Calculated properties

Q: What does PBEsol give for MnPt (space group R-3m, #166) (remark: not the ground state)?
A: The density is 14.38 g/cm³, the mean distance to the nearest neighbour is 2.666 Å, the lattice constant a is 2.807 Å, the lattice constant c is 12.70 Å and the shortest distance from Pt to another atom is 2.666 Å.

Q: What does LDA give for Ti2PbEuO6 (space group I-42m, #121)?
A: The density is 7.977 g/cm³, the mean distance to the nearest neighbour is 2.061 Å, the lattice constant a is 5.419 Å, the lattice constant c is 7.809 Å and the mean distance from the Pb site to its 12 nearest neighbours is 2.735 Å.

Q: What does PBE give for CdMg2SrH8 (space group P-3m1, #164) (remark: doubtful)?
A: The density is 2.864 g/cm³, the lattice constant a is 5.204 Å and the lattice constant c is 6.345 Å.

Q: What does PBEsol give for NiCo3 (space group Pm-3m, #221)?
A: The density is 9.423 g/cm³, the mean distance to the nearest neighbour is 2.448 Å, the lattice constant a is 3.462 Å and the shortest distance from Ni to another atom is 2.448 Å.

Q: What does r2SCAN give for Zr3Ge3N8 (space group C2, #5)?
A: The density is 5.603 g/cm³, the mean distance to the nearest neighbour is 1.890 Å, the lattice constant a is 9.646 Å, the lattice constant b is 7.554 Å, the lattice constant c is 6.793 Å and the β of the conventional cell is 133.7 °.

Task: estimate the PBEsol result for CSnO4 (space group C2, #5).
Answer: density 5.013 g/cm³, mean distance to the nearest neighbour 1.640 Å, lattice constant a 6.987 Å, lattice constant b 4.226 Å, lattice constant c 8.741 Å and β of the conventional cell 91.36 °

As measured, Ni (P63/mmc) has a = 2.495, c = 4.088 Å (α, hcp, 298 K). As measured, Ni (cubic, Fm-3m) has a density of 8.9 g/cm³ (293 K).
Task: estimate the PBEsol result for hcp nickel (space group P6_3/mmc, #194).
Answer: density 9.378 g/cm³, mean distance to the nearest neighbour 2.443 Å, lattice constant a 2.443 Å, lattice constant c 4.020 Å and mean distance from the Ni site to its 12 nearest neighbours 2.450 Å

Q: What does PBE give for V2WHfSi4 (space group Pm, #6)?
A: The density is 8.202 g/cm³, the mean distance to the nearest neighbour is 2.510 Å, the lattice constant a is 4.876 Å, the lattice constant b is 3.916 Å, the lattice constant c is 6.116 Å and the β of the conventional cell is 91.90 °.

Q: What does PBE give for MoPt2Ni2Si4 (space group P3m1)?
A: The density is 8.653 g/cm³, the mean distance to the nearest neighbour is 2.389 Å, the lattice constant a is 3.974 Å, the lattice constant c is 10.05 Å and the mean distance from the Mo site to its 8 nearest neighbours is 2.572 Å.

In experiments on LaPO4 (monazite, P21/c), the density is 5.08 g/cm³ (calculated from cell).
Task: estimate the PBEsol result for LaPO4 (space group I41/amd).
Answer: density 4.766 g/cm³, mean distance to the nearest neighbour 1.703 Å, lattice constant a 7.200 Å, lattice constant c 6.289 Å and mean distance from the La site to its 8 nearest neighbours 2.482 Å

Experiment gives AlPd (Pm-3m) a density of 7.812 g/cm³ (cubic, phase stable above 1128 K, X-ray) and a = 3.05 Å (CsCl type).
Q: What does r2SCAN give for CsCl-type AlPd?
A: The density is 7.789 g/cm³, the mean distance to the nearest neighbour is 2.643 Å, the lattice constant a is 3.052 Å and the mean distance from the Al site to its 8 nearest neighbours is 2.643 Å.

Task: estimate the PBEsol result for Mn3Ge (space group Pm-3n) (-1% uniaxial strain along [001]).
Answer: density 8.859 g/cm³, mean distance to the nearest neighbour 2.291 Å, shortest distance from Mn to its first shell of neighbours 2.213 Å, longest distance from Mn to its first shell of neighbours 2.742 Å and mean transverse strain 0.324 %

Q: What does PBEsol give for Cr4TiC5 (space group R-3m, #166)?
A: The density is 6.112 g/cm³, the mean distance to the nearest neighbour is 2.031 Å, the lattice constant a is 2.898 Å, the lattice constant c is 35.41 Å and the mean distance from the Ti site to its 6 nearest neighbours is 2.108 Å.

Q: What does PBE give for Al2NP (space group R3m, #160)?
A: The density is 2.683 g/cm³, the mean distance to the nearest neighbour is 2.059 Å, the lattice constant a is 3.485 Å, the lattice constant c is 34.94 Å and the mean distance from the Al site to its first shell of neighbours is 2.137 Å.

Q: What does PBE give for HfNbC2 (space group P-6m2)?
A: The density is 9.913 g/cm³, the mean distance to the nearest neighbour is 2.304 Å, the lattice constant a is 3.144 Å, the lattice constant c is 5.780 Å and the mean distance from the Hf site to its 6 nearest neighbours is 2.353 Å.

When ZnPt3 (Pm-3m) is measured, a = 3.893 Å (L1_2, below about 800 C).
Q: What does PBEsol give for L12 ZnPt3 (space group Pm-3m, #221)?
A: The density is 18.58 g/cm³, the mean distance to the nearest neighbour is 2.740 Å, the lattice constant a is 3.874 Å and the mean distance from the Pt site to its 12 nearest neighbours is 2.740 Å.

As measured, InTeI (P21/c) has a density of 5.07 g/cm³ (monoclinic, experimental density, not X-ray) and a = 8.076, b = 7.731, c = 8.407 Å (on the paper's own axes).
Task: estimate the r²SCAN+D3(BJ) result for InTeI (space group P21/c).
Answer: density 5.599 g/cm³, mean distance to the nearest neighbour 2.893 Å, lattice constant a 7.693 Å, lattice constant b 8.125 Å, lattice constant c 7.718 Å and β of the conventional cell 114.7 °

Experimentally, SrZrO3 (perovskite, Pnma) has a density of 5.458 g/cm³ (from unit-cell volume).
Q: What does PBEsol give for SrZrO3 (strontium zirconate) (space group P6_3/mmc, #194)?
A: The density is 5.153 g/cm³, the mean distance to the nearest neighbour is 2.170 Å, the lattice constant a is 5.874 Å, the lattice constant c is 14.68 Å and the mean distance from the Zr site to its 6 nearest neighbours is 2.083 Å.

Q: What does r²SCAN+D3(BJ) give for B6N5As (space group P-6m2, #187)?
A: The density is 2.727 g/cm³, the mean distance to the nearest neighbour is 1.562 Å, the lattice constant a is 2.706 Å, the lattice constant c is 20.15 Å and the mean distance from the As site to its 3 nearest neighbours is 1.562 Å.

Task: estimate the PBE result for TiRuLa2O6 (space group R-3, #148).
Answer: density 6.969 g/cm³, mean distance to the nearest neighbour 2.072 Å, lattice constant a 5.710 Å, lattice constant c 13.24 Å and mean distance from the Ti site to its 6 nearest neighbours 1.973 Å

Q: What does r2SCAN give for NbGaCS (space group R3m, #160)?
A: The density is 6.214 g/cm³, the mean distance to the nearest neighbour is 2.242 Å, the lattice constant a is 3.215 Å, the lattice constant c is 18.52 Å and the mean distance from the Ga site to its 3 nearest neighbours is 2.083 Å.

In the lab, Si (P63/mmc) shows a = 3.84, c = 12.59 Å (4H, single crystal, X-ray diffraction). In the lab, Si (phase not stated) shows a density of 2.33 g/cm³ (p+ diffused layer).
Task: estimate the PBEsol result for 4H-silicon.
Answer: density 2.326 g/cm³, mean distance to the nearest neighbour 2.350 Å, lattice constant a 3.836 Å, lattice constant c 12.59 Å and mean distance from the Si site to its 4 nearest neighbours 2.353 Å

Task: estimate the PBE result for MgSc2Si2 (space group P4mm).
Answer: density 2.166 g/cm³, mean distance to the nearest neighbour 2.607 Å, lattice constant a 5.007 Å, lattice constant c 5.209 Å and mean distance from the Mg site to its first shell of neighbours 2.537 Å

Q: What does PBE give for Sb2Se8I (space group I422, #97)?
A: The density is 4.979 g/cm³, the mean distance to the nearest neighbour is 2.582 Å, the lattice constant a is 9.227 Å, the lattice constant c is 15.70 Å and the mean distance from the Sb site to its 8 nearest neighbours is 3.025 Å.

Q: What does PBEsol give for Li2PbSnTe4 (space group I-4)?
A: The density is 4.972 g/cm³, the mean distance to the nearest neighbour is 2.793 Å, the lattice constant a is 6.533 Å, the lattice constant c is 13.30 Å and the mean distance from the Li site to its 4 nearest neighbours is 2.774 Å.

Q: What does PBEsol give for cubic SnTiO3 (space group Pm-3m)?
A: The density is 6.008 g/cm³, the mean distance to the nearest neighbour is 2.111 Å, the lattice constant a is 3.900 Å and the mean distance from the Ti site to its 6 nearest neighbours is 1.950 Å.

Q: What does PBEsol give for AlRu8W3 (space group R3m, #160)?
A: The density is 13.13 g/cm³, the mean distance to the nearest neighbour is 2.612 Å, the lattice constant a is 4.983 Å, the lattice constant c is 24.47 Å and the mean distance from the W site to its 16 nearest neighbours is 2.952 Å.

Task: estimate the PBEsol result for ZnNi2Mg (space group Fm-3m, #225).
Answer: density 6.960 g/cm³, mean distance to the nearest neighbour 2.522 Å, lattice constant a 5.825 Å and mean distance from the Zn site to its 8 nearest neighbours 2.522 Å

Q: What does PBE+D3(BJ) give for VInTe4 (space group P-6m2, #187) (remark: doubtful)?
A: The density is 7.125 g/cm³, the mean distance to the nearest neighbour is 2.835 Å, the lattice constant a is 3.743 Å, the lattice constant c is 12.99 Å and the mean distance from the In site to its 6 nearest neighbours is 2.967 Å.

Task: estimate the r2SCAN result for Ga2AlLuO6 (space group Cm, #8).
Answer: density 6.168 g/cm³, mean distance to the nearest neighbour 1.860 Å, lattice constant a 11.50 Å, lattice constant b 3.168 Å, lattice constant c 6.857 Å and β of the conventional cell 109.5 °

Task: estimate the PBE result for CuScOS (space group Pmm2, #25).
Answer: density 4.329 g/cm³, mean distance to the nearest neighbour 2.118 Å, lattice constant a 3.742 Å, lattice constant b 4.066 Å, lattice constant c 3.947 Å and mean distance from the S site to its 2 nearest neighbours 2.288 Å

Q: What does PBE give for PbHf2SiO8 (space group I-4m2, #119)?
A: The density is 7.944 g/cm³, the mean distance to the nearest neighbour is 1.893 Å, the lattice constant a is 6.785 Å, the lattice constant c is 6.540 Å and the mean distance from the Pb site to its 4 nearest neighbours is 2.028 Å.